DFT results

Calculations on tetragonal lead hafnate (space group I4/m) ((001)-plane biaxial strain: +1%) with MACE-MPA-0 (machine-learned potential) yield a volume of 17.9 Å³/atom. In the lab, unstrained PbHfO3 (Pbam) shows a volume of 14.10 Å³/atom (100 K, diffraction).